Relaxed structures from a DFT study of Ag on C's site in Si2CN4 (Aea2)

They can include metastable forms and reference structures, such as a clean host or a free molecule. Learned potentials proposed many of the starting structures, and made any amorphous part.

A periodic cell (AgC23N96Si48, charge -1, atomic moments summing to 1.4 μB), relaxed in r2SCAN with forces of up to 0.16 eV/Å left:
168
Lattice="0 -13.9259 0 0 0 -14.5487 10.9346 -6.963 -7.2743" pbc="T T T"
N 10.195 -16.99 -21.064
Si 8.721 -9.852 -19.452
Si 7.633 -18.151 -19.372
Si 10.313 -16.668 -19.369
N 8.339 -8.219 -19.276
C 8.163 -7.032 -19.193
N 10.465 -15.008 -19.076
C 10.845 -13.865 -19.11
N 7.977 -5.847 -19.053
N 7.501 -10.788 -18.667
N 10.233 -10.154 -18.673
N 8.825 -17.151 -18.631
Si 5 -9.747 -17.058
Si 8.677 -16.775 -16.958
Si 7.673 -11.129 -16.99
Si 10.399 -9.765 -17.003
N 5.588 -8.155 -17.023
Si 5.941 -4.162 -16.953
C 10.898 -20.859 -16.816
C 5.546 -6.963 -16.843
N 8.256 -15.156 -16.692
C 8.16 -13.954 -16.732
N 8.059 -12.752 -16.71
N 10.751 -8.133 -16.742
N 5.518 -5.772 -16.634
N 6.154 -10.753 -16.254
N 8.888 -10.146 -16.25
N 3.476 -9.942 -16.262
N 7.467 -17.752 -16.21
N 10.198 -17.11 -16.209
N 4.756 -3.135 -16.226
N 3.784 -7.691 -14.669
Si 4.936 -16.685 -14.551
Si 5.986 -11.081 -14.573
Si 8.737 -9.806 -14.57
Si 3.458 -9.365 -14.611
Si 7.619 -18.103 -14.535
Si 10.366 -16.773 -14.534
Si 0.769 -10.566 -14.45
C 3.212 -6.644 -14.472
Si 2.22 -4.003 -14.544
N 5.44 -15.094 -14.321
C 10.92 -13.954 -14.324
C 5.498 -13.891 -14.327
N 5.574 -12.691 -14.274
N 8.371 -8.181 -14.286
C 8.168 -6.993 -14.301
N 7.968 -5.805 -14.252
N 10.732 -15.144 -14.24
N 2.68 -5.592 -14.231
Ag 0.713 -13.696 -14.119
N 6.103 -17.72 -13.8
N 8.851 -17.146 -13.787
N 7.524 -10.786 -13.84
N 10.25 -10.171 -13.819
N 4.828 -10.073 -13.822
N 0.683 -3.816 -13.803
N 3.4 -2.988 -13.793
N 2.071 -9.706 -13.729
N 1.329 -11.944 -13.625
Si 2.107 -11.044 -12.292
Si 7.654 -11.161 -12.168
Si 8.696 -16.808 -12.107
Si 4.923 -9.791 -12.127
Si 10.396 -9.823 -12.14
Si 5.945 -4.164 -12.127
Si 0.559 -4.123 -12.124
Si 3.269 -2.668 -12.096
C 8.172 -13.99 -11.899
N 8.04 -12.792 -11.922
N 10.771 -8.194 -11.869
C 5.45 -6.981 -11.867
N 5.518 -5.775 -11.872
N 8.307 -15.187 -11.816
N 2.968 -14.98 -11.772
N 5.384 -8.183 -11.795
N 0.264 -5.751 -11.801
C 2.805 -13.773 -11.669
N 2.652 -12.59 -11.504
N 7.482 -17.795 -11.379
N 10.218 -17.164 -11.36
N 6.141 -10.803 -11.419
N 0.669 -10.56 -11.363
N 8.873 -10.197 -11.415
N 3.41 -10.125 -11.417
N 2.053 -3.684 -11.386
N 4.778 -3.147 -11.369
Si 5.953 -11.16 -9.75
Si 3.234 -9.806 -9.755
Si 7.643 -18.183 -9.709
Si 4.944 -16.783 -9.683
Si 10.358 -16.775 -9.688
Si 0.504 -11.059 -9.746
Si 8.717 -9.899 -9.731
Si 2.201 -4.137 -9.733
N 0.098 -12.7 -9.556
N 5.624 -12.792 -9.488
C 8.213 -7.078 -9.469
C 2.735 -6.97 -9.513
N 7.956 -5.9 -9.464
N 2.555 -5.775 -9.529
N 10.549 -15.108 -9.437
C 5.47 -13.985 -9.448
N 8.473 -8.254 -9.419
N 2.918 -8.16 -9.436
N 5.328 -15.179 -9.336
N 7.457 -10.801 -8.986
N 1.998 -10.724 -8.956
N 10.178 -10.403 -8.984
N 4.74 -10.206 -8.983
N 0.686 -3.773 -8.976
N 6.139 -17.797 -8.948
N 8.874 -17.246 -8.947
N 3.424 -3.208 -8.95
Si 8.672 -16.831 -7.287
Si 7.608 -11.213 -7.322
Si 2.159 -11.126 -7.303
Si 10.338 -9.952 -7.33
Si 4.905 -9.854 -7.312
Si 0.533 -4.163 -7.308
Si 5.976 -4.229 -7.269
Si 3.266 -2.844 -7.282
N 10.745 -8.341 -7.214
N 8.105 -15.248 -7.121
C 2.722 -13.951 -7.066
C 8.034 -14.047 -7.14
N 2.53 -12.761 -7.066
N 7.953 -12.846 -7.104
C 5.443 -7.042 -7.056
N 0.175 -5.8 -7.071
N 2.915 -15.14 -7.005
N 5.328 -8.241 -7.043
N 5.559 -5.842 -7.007
N 6.108 -10.84 -6.559
N 3.389 -10.18 -6.55
N 7.5 -17.841 -6.513
N 0.656 -10.782 -6.513
N 8.849 -10.318 -6.548
N 2.038 -3.801 -6.54
N 4.772 -3.236 -6.529
Si 4.931 -16.785 -4.859
Si 5.992 -11.164 -4.874
Si 3.264 -9.797 -4.881
Si 2.209 -4.151 -4.865
Si 0.535 -11.132 -4.829
C 2.798 -6.957 -4.652
N 5.361 -15.175 -4.62
C 5.499 -13.979 -4.624
N 5.648 -12.785 -4.566
N 2.964 -8.15 -4.639
N 2.649 -5.76 -4.611
C 0.03 -0.04 -4.598
N 0.232 -12.776 -4.544
N 6.11 -17.778 -4.09
N 2.032 -10.699 -4.084
N 4.772 -10.199 -4.149
N 0.684 -3.833 -4.121
N 3.398 -3.145 -4.114
Si 2.253 -10.977 -2.387
Si 0.579 -4.216 -2.446
Si 3.257 -2.726 -2.445
N 2.968 -14.997 -2.233
C 2.821 -13.798 -2.217
N 2.695 -12.598 -2.151
C 0.04 -7.015 -2.203
N 0.473 -5.888 -2.191
N 2.03 -3.666 -1.679
N 0.736 -10.618 -1.632

A periodic cell (AgC23N96Si48, charge +1, atomic moments summing to 1.4 μB), relaxed in r2SCAN:
168
Lattice="0 -13.9259 0 0 0 -14.5487 10.9346 -6.963 -7.2743" pbc="T T T"
N 10.233 -17.032 -21.082
Ag 10.928 -7.375 -20.293
Si 7.625 -18.064 -19.384
Si 10.382 -16.751 -19.389
Si 8.766 -9.776 -19.426
N 8.675 -8.074 -19.276
C 8.232 -6.941 -19.19
N 10.745 -15.129 -19.099
N 7.873 -5.802 -19.078
N 7.495 -10.634 -18.663
N 8.881 -17.143 -18.646
N 10.245 -10.194 -18.638
Si 8.717 -16.723 -16.977
Si 7.669 -11.057 -16.994
Si 10.414 -9.785 -16.968
Si 4.929 -9.747 -16.991
Si 5.979 -4.109 -16.964
N 8.354 -15.084 -16.779
C 8.206 -13.887 -16.809
N 8.063 -12.689 -16.797
N 10.841 -8.159 -16.798
N 5.314 -8.125 -16.731
C 5.453 -6.926 -16.742
N 5.595 -5.731 -16.693
N 7.497 -17.676 -16.222
N 10.236 -17.077 -16.232
N 6.151 -10.717 -16.246
N 3.413 -10.108 -16.238
N 8.892 -10.106 -16.231
N 4.765 -3.141 -16.218
Si 7.668 -18.053 -14.552
Si 6.002 -11.086 -14.571
Si 3.288 -9.756 -14.563
Si 2.278 -4.135 -14.576
Si 4.95 -16.713 -14.544
Si 10.398 -16.73 -14.549
Si 0.545 -11.004 -14.542
Si 8.736 -9.761 -14.55
N 5.317 -15.094 -14.27
N 10.786 -15.111 -14.281
C 5.471 -13.9 -14.319
N 5.624 -12.706 -14.305
N 2.906 -8.138 -14.281
N 8.37 -8.138 -14.279
C 2.741 -6.948 -14.311
C 8.207 -6.944 -14.317
N 2.561 -5.757 -14.271
N 8.044 -5.75 -14.298
N 0.097 -12.603 -13.993
N 0.687 -2.112 -14.016
N 6.157 -17.695 -13.801
N 8.883 -17.083 -13.804
N 2.057 -10.7 -13.8
N 7.517 -10.74 -13.821
N 4.789 -10.119 -13.812
N 10.253 -10.125 -13.809
N 0.741 -3.797 -13.753
N 3.445 -3.168 -13.782
Si 8.728 -16.743 -12.125
Si 2.205 -11.087 -12.127
Si 7.658 -11.113 -12.148
Si 4.936 -9.77 -12.132
Si 10.4 -9.779 -12.132
Si 6.006 -4.145 -12.129
Si 3.296 -2.801 -12.107
Si 0.566 -4.17 -12.044
C 2.789 -13.907 -11.875
C 8.201 -13.926 -11.888
N 2.569 -12.721 -11.9
N 8.046 -12.73 -11.871
C 0.015 -6.984 -11.886
C 5.471 -6.961 -11.892
N 0.221 -5.796 -11.904
N 5.624 -5.767 -11.876
N 2.985 -15.093 -11.795
N 8.361 -15.12 -11.84
N 5.318 -8.156 -11.845
N 10.784 -8.165 -11.834
N 7.519 -17.723 -11.377
N 10.241 -17.115 -11.379
N 0.678 -10.753 -11.387
N 6.141 -10.758 -11.396
N 3.415 -10.124 -11.382
N 8.867 -10.127 -11.406
N 4.8 -3.18 -11.365
N 2.068 -3.754 -11.349
Si 7.664 -18.099 -9.706
Si 10.389 -16.77 -9.708
Si 4.957 -16.744 -9.692
Si 0.511 -11.094 -9.701
Si 5.964 -11.112 -9.724
Si 3.247 -9.77 -9.706
Si 8.704 -9.808 -9.732
Si 2.227 -4.13 -9.673
C 0.004 -13.919 -9.503
C 5.466 -13.93 -9.461
N 0.103 -12.718 -9.454
C 2.731 -6.954 -9.461
N 8.043 -5.805 -9.462
N 10.783 -15.159 -9.41
N 5.348 -15.128 -9.413
N 5.586 -12.73 -9.444
N 2.864 -8.151 -9.431
N 8.447 -8.181 -9.351
C 8.236 -6.993 -9.444
N 2.594 -5.757 -9.434
N 2.031 -10.751 -8.963
N 7.477 -10.752 -8.974
N 10.208 -10.265 -9.009
N 4.761 -10.132 -8.964
N 6.159 -17.731 -8.943
N 8.882 -17.135 -8.949
N 0.696 -3.786 -8.948
N 3.439 -3.161 -8.941
Si 10.342 -9.963 -7.365
Si 8.699 -16.746 -7.286
Si 2.188 -11.1 -7.282
Si 7.609 -11.126 -7.304
Si 4.909 -9.769 -7.29
Si 0.537 -4.139 -7.27
Si 5.987 -4.147 -7.267
Si 3.273 -2.797 -7.271
C 8.142 -13.937 -7.061
N 2.89 -15.105 -7.002
N 8.28 -15.133 -7.032
C 2.731 -13.912 -7.036
N 2.572 -12.718 -7.011
N 8.008 -12.739 -7.027
N 5.304 -8.153 -7.01
C 0.006 -6.953 -7.03
C 5.442 -6.956 -7.034
N 0.162 -5.759 -6.992
N 5.587 -5.761 -6.991
N 8.862 -10.174 -6.559
N 7.515 -17.74 -6.518
N 0.672 -10.752 -6.533
N 6.123 -10.742 -6.54
N 3.397 -10.12 -6.539
N 2.057 -3.776 -6.535
N 4.79 -3.149 -6.524
Si 0.527 -11.115 -4.857
Si 5.987 -11.064 -4.856
Si 3.244 -9.763 -4.862
Si 2.215 -4.133 -4.864
Si 4.923 -16.699 -4.85
N 5.289 -15.072 -4.587
C 5.482 -13.883 -4.6
N 0.172 -12.74 -4.575
N 5.685 -12.695 -4.552
N 2.865 -8.143 -4.59
C 2.735 -6.945 -4.615
N 2.607 -5.747 -4.575
C 0.009 -0.008 -4.6
N 6.133 -17.665 -4.089
N 2.04 -10.743 -4.104
N 4.762 -10.112 -4.115
N 0.684 -3.805 -4.128
N 3.409 -3.141 -4.107
Si 0.56 -4.198 -2.469
Si 2.21 -11.104 -2.431
Si 3.253 -2.79 -2.432
N 2.847 -15.107 -2.155
C 2.725 -13.911 -2.171
C 0.036 -7.008 -2.185
N 0.231 -5.819 -2.16
N 2.607 -12.711 -2.124
N 0.68 -10.772 -1.678
N 2.054 -3.797 -1.692

A periodic cell (AgC23N96Si48, charge +3, atomic moments summing to 1.5 μB), relaxed in r2SCAN with forces of up to 0.11 eV/Å left:
168
Lattice="0 -13.9259 0 0 0 -14.5487 10.9346 -6.963 -7.2743" pbc="T T T"
N 10.214 -17.299 -21.069
Si 7.621 -18.142 -19.384
Si 10.316 -16.746 -19.426
Si 8.687 -9.847 -19.415
N 10.647 -15.08 -19.341
C 10.912 -13.909 -19.321
N 8.422 -8.195 -19.338
C 8.192 -7.016 -19.223
N 7.985 -5.838 -19.073
N 8.845 -17.148 -18.655
N 7.474 -10.763 -18.642
N 10.207 -10.184 -18.648
Si 8.691 -16.761 -16.973
Si 7.657 -11.12 -16.964
Si 4.97 -9.751 -17.035
Si 10.38 -9.777 -16.968
Si 5.955 -4.147 -16.963
N 5.41 -8.137 -16.841
N 10.77 -8.149 -16.766
C 5.455 -6.935 -16.759
N 8.332 -15.131 -16.746
C 8.188 -13.934 -16.744
N 8.049 -12.736 -16.688
N 5.495 -5.736 -16.613
N 3.435 -10.051 -16.256
N 7.472 -17.72 -16.22
N 10.207 -17.133 -16.224
N 6.136 -10.742 -16.237
N 8.871 -10.127 -16.23
N 4.749 -3.107 -16.244
Ag 1.288 -14.553 -15.067
Si 4.963 -16.652 -14.581
Si 5.99 -11.055 -14.558
Si 3.38 -9.554 -14.622
Si 2.284 -4.058 -14.578
Si 7.632 -18.083 -14.543
Si 10.374 -16.767 -14.543
Si 0.679 -11 -14.506
Si 8.727 -9.782 -14.546
N 3.247 -7.88 -14.504
N 10.765 -15.15 -14.276
N 5.343 -15.042 -14.308
C 10.929 -13.956 -14.33
C 5.436 -13.84 -14.308
C 8.157 -6.975 -14.287
C 2.862 -6.763 -14.339
N 7.953 -5.786 -14.263
N 5.482 -12.639 -14.232
N 8.356 -8.164 -14.246
N 2.488 -5.633 -14.111
N 1.101 -12.7 -13.867
N 6.108 -17.67 -13.811
N 8.858 -17.125 -13.794
N 7.514 -10.774 -13.819
N 2.043 -10.25 -13.795
N 10.244 -10.16 -13.809
N 4.814 -10.029 -13.814
N 0.731 -3.639 -13.767
N 3.404 -3.007 -13.818
N 0.41 -2.091 -13.783
N 1.958 -12.662 -12.774
C 2.42 -13.821 -12.374
Si 7.659 -11.152 -12.151
Si 2.147 -10.798 -12.196
Si 8.719 -16.787 -12.113
N 2.851 -14.867 -12.056
Si 10.398 -9.826 -12.129
Si 4.969 -9.737 -12.127
Si 5.954 -4.108 -12.139
Si 3.281 -2.744 -12.128
N 0.248 -5.765 -12.018
Si 0.542 -4.129 -12.045
C 8.192 -13.972 -11.867
N 7.984 -12.783 -11.877
C 5.351 -6.905 -11.859
N 5.455 -5.703 -11.874
N 8.397 -15.159 -11.789
N 10.799 -8.22 -11.8
N 5.216 -8.104 -11.783
N 7.474 -17.751 -11.388
N 10.224 -17.216 -11.367
N 6.159 -10.724 -11.399
N 0.685 -10.605 -11.369
N 3.469 -10.228 -11.354
N 8.873 -10.184 -11.393
N 2.036 -3.626 -11.362
N 4.774 -3.053 -11.382
Si 7.629 -18.172 -9.731
Si 10.405 -16.892 -9.697
Si 4.952 -16.728 -9.668
N 0.217 -12.734 -9.65
Si 0.516 -11.076 -9.71
Si 5.946 -11.113 -9.738
Si 8.69 -9.867 -9.727
Si 3.251 -9.775 -9.681
Si 2.212 -4.105 -9.691
C 0.011 -13.921 -9.577
C 2.717 -6.945 -9.576
N 2.588 -5.745 -9.595
C 5.423 -13.922 -9.466
N 5.486 -12.721 -9.53
N 2.836 -8.145 -9.538
N 7.923 -5.902 -9.518
N 10.853 -15.281 -9.373
N 5.34 -15.121 -9.351
C 8.202 -7.07 -9.447
N 8.508 -8.238 -9.303
N 6.138 -17.758 -8.961
N 8.896 -17.276 -8.96
N 7.465 -10.823 -8.972
N 2.027 -10.743 -8.958
N 10.208 -10.338 -8.984
N 4.767 -10.12 -8.959
N 0.68 -3.785 -8.97
N 3.424 -3.154 -8.948
Si 8.705 -16.903 -7.3
Si 7.542 -11.279 -7.314
Si 2.179 -11.12 -7.283
Si 10.205 -10.075 -7.34
Si 4.918 -9.809 -7.272
Si 0.519 -4.171 -7.29
Si 5.956 -4.204 -7.281
Si 3.254 -2.814 -7.265
C 8.155 -14.087 -7.103
N 7.903 -12.907 -7.11
N 0.166 -5.8 -7.053
N 8.426 -15.259 -7.044
N 2.882 -15.124 -6.988
C 2.73 -13.929 -7.035
N 2.58 -12.734 -7.024
N 5.372 -8.218 -6.958
C 5.447 -7.015 -7.026
N 5.529 -5.813 -7.031
N 3.384 -10.126 -6.554
N 7.481 -17.821 -6.523
N 6.08 -10.859 -6.54
N 0.654 -10.798 -6.541
N 8.792 -10.355 -6.525
N 2.037 -3.805 -6.546
N 4.772 -3.194 -6.535
Si 4.926 -16.767 -4.863
Si 0.531 -11.164 -4.869
Si 3.252 -9.766 -4.884
Si 2.198 -4.169 -4.878
Si 5.964 -11.16 -4.849
C 5.469 -13.965 -4.576
N 0.283 -12.808 -4.564
N 2.928 -8.144 -4.592
C 2.775 -6.953 -4.615
N 2.634 -5.757 -4.564
C 0.06 -0.067 -4.589
N 5.293 -15.156 -4.545
N 5.637 -12.774 -4.524
N 6.111 -17.76 -4.097
N 2.024 -10.708 -4.116
N 4.756 -10.17 -4.133
N 0.671 -3.869 -4.116
N 3.387 -3.155 -4.128
Si 2.271 -11.064 -2.471
Si 0.555 -4.292 -2.467
Si 3.242 -2.808 -2.473
N 2.884 -12.676 -2.361
C 2.846 -13.874 -2.334
N 2.737 -15.092 -2.164
C 0.095 -7.124 -2.154
N 0.294 -5.928 -2.132
N 0.724 -10.938 -1.661
N 2.031 -3.772 -1.687

A periodic cell (AgC23N96Si48, atomic moments summing to 0.7 μB), relaxed in r2SCAN:
168
Lattice="0 -13.9259 0 0 0 -14.5487 10.9346 -6.963 -7.2743" pbc="T T T"
N 10.707 -19.467 -21.111
N 10.254 -16.955 -21.084
Si 7.654 -18.077 -19.392
Si 10.388 -16.73 -19.383
Si 8.762 -9.777 -19.408
N 8.406 -8.148 -19.182
C 8.188 -6.962 -19.17
N 7.95 -5.785 -19.103
N 10.713 -15.116 -19.019
C 10.907 -13.93 -19.026
N 7.531 -10.735 -18.656
N 10.273 -10.133 -18.659
N 8.879 -17.126 -18.644
Si 8.722 -16.749 -16.971
Si 7.683 -11.104 -16.978
Si 4.936 -9.791 -16.969
Si 10.415 -9.768 -16.98
Si 5.991 -4.151 -16.971
N 8.337 -15.124 -16.715
C 8.197 -13.927 -16.746
N 8.054 -12.73 -16.716
N 5.298 -8.165 -16.7
N 10.777 -8.144 -16.711
C 5.457 -6.97 -16.734
N 5.616 -5.775 -16.707
N 7.505 -17.716 -16.222
N 10.237 -17.1 -16.218
N 6.166 -10.75 -16.226
N 3.423 -10.169 -16.227
N 8.899 -10.132 -16.229
N 4.77 -3.186 -16.226
Si 4.92 -16.741 -14.555
Si 3.264 -9.821 -14.551
Si 8.74 -9.77 -14.553
N 0.378 -1.444 -14.59
Si 7.663 -18.062 -14.545
Si 10.399 -16.741 -14.546
Si 0.49 -11.112 -14.498
Si 6.012 -11.111 -14.549
Si 2.233 -4.206 -14.543
N 5.298 -15.119 -14.287
N 10.784 -15.119 -14.28
C 5.471 -13.927 -14.313
N 5.651 -12.735 -14.276
N 2.883 -8.202 -14.273
N 8.372 -8.145 -14.279
C 2.796 -7.002 -14.316
C 8.209 -6.951 -14.303
N 2.72 -5.8 -14.296
N 8.048 -5.756 -14.262
N 6.144 -17.703 -13.808
N 8.879 -17.084 -13.799
N 2.048 -10.782 -13.805
N 7.524 -10.736 -13.797
N 4.786 -10.153 -13.804
N 10.252 -10.14 -13.8
N 0.692 -3.994 -13.78
N 3.409 -3.183 -13.8
Si 8.735 -16.721 -12.125
Si 2.187 -11.115 -12.124
Si 7.676 -11.078 -12.119
Si 4.926 -9.769 -12.134
Si 10.425 -9.79 -12.125
Si 0.546 -4.196 -12.082
Si 5.976 -4.12 -12.136
Si 3.25 -2.806 -12.13
N 2.862 -15.117 -11.856
C 2.71 -13.922 -11.87
C 8.238 -13.89 -11.869
N 5.3 -8.137 -11.881
C 5.447 -6.94 -11.905
N 5.601 -5.745 -11.865
N 8.407 -15.084 -11.847
N 2.573 -12.726 -11.806
N 8.078 -12.694 -11.826
N 10.851 -8.181 -11.85
N 0.157 -5.778 -11.676
N 7.49 -17.664 -11.389
N 10.238 -17.133 -11.372
N 0.692 -10.709 -11.365
N 6.158 -10.717 -11.377
N 3.416 -10.136 -11.381
N 8.886 -10.079 -11.376
N 2.06 -3.794 -11.367
N 4.771 -3.146 -11.378
Si 7.617 -18.055 -9.73
Si 10.401 -16.823 -9.688
Si 4.922 -16.703 -9.705
Si 0.527 -11.092 -9.701
Si 5.997 -11.064 -9.703
Si 3.253 -9.769 -9.708
Si 8.782 -9.785 -9.69
Si 2.213 -4.132 -9.69
N 7.802 -5.837 -9.637
C 0.002 -13.912 -9.472
C 5.48 -13.887 -9.464
C 8.198 -6.962 -9.519
C 2.744 -6.946 -9.45
N 10.737 -15.197 -9.395
N 5.295 -15.078 -9.445
N 0.159 -12.718 -9.438
N 5.672 -12.697 -9.423
N 2.885 -8.143 -9.437
N 2.607 -5.749 -9.399
N 8.654 -8.086 -9.303
N 10.245 -10.291 -8.957
N 0.693 -3.775 -8.952
N 6.14 -17.669 -8.947
N 8.888 -17.214 -8.941
N 2.042 -10.734 -8.946
N 7.498 -10.651 -8.949
N 4.768 -10.119 -8.949
N 3.417 -3.143 -8.949
Ag 9.976 -6.921 -7.763
Si 8.716 -16.734 -7.285
Si 2.199 -11.099 -7.275
Si 7.677 -11.074 -7.286
Si 10.48 -9.928 -7.283
Si 4.929 -9.767 -7.271
Si 0.533 -4.143 -7.281
Si 5.991 -4.117 -7.271
Si 3.26 -2.804 -7.27
N 8.252 -15.112 -7.152
C 8.154 -13.91 -7.138
N 8.046 -12.71 -7.085
C 5.457 -6.943 -7.051
N 2.877 -15.112 -6.988
C 2.725 -13.917 -7.029
N 2.571 -12.723 -7.007
N 5.296 -8.138 -7.011
C 0.004 -6.961 -7.043
N 0.159 -5.767 -7.019
N 5.626 -5.75 -7.039
N 7.511 -17.707 -6.519
N 0.683 -10.749 -6.521
N 6.167 -10.718 -6.527
N 3.421 -10.142 -6.517
N 8.927 -10.142 -6.535
N 2.05 -3.787 -6.534
N 4.775 -3.159 -6.52
Si 6.014 -11.097 -4.853
Si 2.209 -4.166 -4.865
Si 4.925 -16.736 -4.84
Si 0.532 -11.121 -4.849
Si 3.264 -9.801 -4.835
N 5.29 -15.109 -4.576
C 0.038 -13.945 -4.61
C 5.468 -13.918 -4.62
N 0.159 -12.747 -4.576
N 5.647 -12.726 -4.608
N 2.879 -8.18 -4.564
C 2.737 -6.984 -4.618
N 2.596 -5.788 -4.612
N 6.143 -17.701 -4.096
N 2.046 -10.776 -4.091
N 4.787 -10.145 -4.099
N 0.685 -3.837 -4.115
N 3.412 -3.195 -4.103
Si 2.2 -11.146 -2.409
Si 0.559 -4.234 -2.446
Si 3.25 -2.849 -2.424
N 2.871 -15.155 -2.186
C 2.721 -13.962 -2.182
C 0.017 -7.051 -2.191
N 0.235 -5.867 -2.2
N 2.582 -12.765 -2.134
N 0.683 -10.812 -1.659
N 2.053 -3.844 -1.674

A periodic cell (AgC23N96Si48, charge +2, atomic moments summing to 0.7 μB), relaxed in r2SCAN with forces of up to 0.10 eV/Å left:
168
Lattice="0 -13.9259 0 0 0 -14.5487 10.9346 -6.963 -7.2743" pbc="T T T"
N 10.223 -17.314 -21.069
Si 7.625 -18.169 -19.382
Si 10.322 -16.758 -19.426
Si 8.713 -9.88 -19.424
N 10.639 -15.097 -19.321
N 8.456 -8.22 -19.32
C 8.206 -7.046 -19.219
N 7.972 -5.869 -19.077
N 8.849 -17.175 -18.653
N 7.469 -10.764 -18.642
N 10.19 -10.279 -18.619
Si 8.694 -16.777 -16.976
Si 7.66 -11.128 -16.968
Si 4.973 -9.76 -17.035
Si 10.379 -9.811 -16.974
Si 5.953 -4.156 -16.957
N 5.441 -8.149 -16.868
N 8.338 -15.144 -16.756
C 8.19 -13.947 -16.755
N 10.757 -8.17 -16.796
C 5.476 -6.949 -16.765
N 8.048 -12.75 -16.698
N 5.513 -5.751 -16.603
N 3.441 -10.041 -16.254
N 7.471 -17.727 -16.215
N 10.211 -17.149 -16.226
N 6.138 -10.752 -16.236
N 8.873 -10.146 -16.217
N 4.753 -3.121 -16.236
Ag 1.308 -14.563 -14.934
Si 4.958 -16.657 -14.573
Si 5.991 -11.065 -14.557
Si 3.387 -9.534 -14.622
Si 2.265 -4.035 -14.568
Si 7.631 -18.084 -14.537
Si 10.372 -16.77 -14.548
Si 0.706 -10.991 -14.512
Si 8.729 -9.789 -14.54
N 3.337 -7.859 -14.53
C 2.953 -6.739 -14.367
N 5.385 -15.054 -14.316
N 10.756 -15.148 -14.29
C 10.933 -13.955 -14.326
C 5.46 -13.852 -14.309
C 8.159 -6.978 -14.284
N 7.954 -5.79 -14.256
N 5.502 -12.651 -14.226
N 8.359 -8.167 -14.247
N 2.599 -5.607 -14.143
N 1.239 -12.649 -13.951
N 6.107 -17.677 -13.804
N 8.86 -17.126 -13.79
N 7.513 -10.775 -13.812
N 2.035 -10.182 -13.784
N 10.245 -10.164 -13.799
N 4.814 -10.044 -13.811
N 0.727 -3.731 -13.763
N 3.404 -2.986 -13.809
N 0.367 -2.085 -13.739
N 2.042 -12.618 -12.798
C 2.492 -13.778 -12.398
Si 2.156 -10.791 -12.202
Si 8.717 -16.789 -12.108
N 2.891 -14.831 -12.052
Si 7.657 -11.149 -12.144
Si 10.395 -9.821 -12.118
Si 4.969 -9.736 -12.127
Si 0.556 -4.148 -12.058
Si 5.944 -4.102 -12.131
Si 3.274 -2.712 -12.125
C 0.024 -6.973 -12.005
C 8.181 -13.973 -11.866
N 7.972 -12.785 -11.871
C 5.353 -6.9 -11.856
N 0.359 -5.811 -11.945
N 5.448 -5.697 -11.858
N 8.386 -15.161 -11.794
N 10.782 -8.205 -11.805
N 5.23 -8.102 -11.791
N 7.471 -17.752 -11.384
N 10.224 -17.205 -11.366
N 6.156 -10.722 -11.397
N 0.692 -10.621 -11.369
N 8.872 -10.188 -11.386
N 2.039 -3.605 -11.352
N 4.772 -3.041 -11.374
N 3.471 -10.212 -11.347
Si 7.634 -18.175 -9.727
Si 10.409 -16.879 -9.693
Si 4.955 -16.723 -9.661
Si 0.523 -11.096 -9.712
Si 5.939 -11.115 -9.739
Si 8.689 -9.889 -9.711
Si 3.251 -9.765 -9.678
Si 2.218 -4.093 -9.689
N 0.236 -12.756 -9.628
N 5.443 -12.719 -9.555
C 2.729 -6.933 -9.565
N 2.619 -5.731 -9.58
C 0.016 -0.018 -9.585
C 5.413 -13.92 -9.465
N 2.833 -8.136 -9.524
N 7.918 -5.907 -9.515
N 10.83 -15.263 -9.373
C 8.179 -7.082 -9.448
N 5.358 -15.119 -9.327
N 8.455 -8.255 -9.315
N 6.141 -17.757 -8.959
N 8.9 -17.278 -8.957
N 7.456 -10.85 -8.972
N 2.03 -10.741 -8.956
N 10.189 -10.35 -8.972
N 4.769 -10.113 -8.959
N 0.691 -3.787 -8.95
N 3.43 -3.144 -8.937
Si 8.716 -16.92 -7.292
Si 7.55 -11.293 -7.311
Si 2.184 -11.113 -7.281
Si 10.235 -10.032 -7.318
Si 4.923 -9.813 -7.272
Si 0.53 -4.168 -7.274
Si 5.958 -4.206 -7.28
Si 3.263 -2.812 -7.254
C 8.139 -14.109 -7.098
N 7.87 -12.934 -7.115
N 8.42 -15.279 -7.032
N 2.899 -15.117 -6.977
C 2.741 -13.923 -7.026
N 2.587 -12.728 -7.02
N 5.383 -8.222 -6.952
C 5.448 -7.018 -7.025
N 0.183 -5.801 -7.032
N 5.517 -5.814 -7.038
N 3.386 -10.116 -6.553
N 7.484 -17.839 -6.521
N 6.077 -10.87 -6.545
N 0.659 -10.788 -6.541
N 8.794 -10.377 -6.534
N 2.044 -3.794 -6.529
N 4.78 -3.198 -6.525
Si 4.934 -16.771 -4.851
Si 5.966 -11.162 -4.852
Si 0.534 -11.149 -4.866
Si 3.256 -9.755 -4.882
Si 2.201 -4.15 -4.858
N 5.34 -15.166 -4.554
C 5.49 -13.971 -4.578
N 0.285 -12.796 -4.569
N 2.957 -8.126 -4.603
C 2.792 -6.935 -4.612
N 2.643 -5.741 -4.551
C 0.056 -0.054 -4.589
N 5.641 -12.778 -4.525
N 6.113 -17.778 -4.094
N 2.017 -10.678 -4.116
N 4.755 -10.177 -4.134
N 0.672 -3.853 -4.105
N 3.393 -3.136 -4.117
Si 2.281 -11.064 -2.473
Si 3.245 -2.778 -2.456
N 2.909 -12.654 -2.41
Si 0.551 -4.266 -2.447
C 2.871 -13.851 -2.319
C 0.099 -7.108 -2.155
N 2.81 -15.063 -2.131
N 0.325 -5.919 -2.141
N 0.735 -10.91 -1.667
N 2.03 -3.743 -1.683
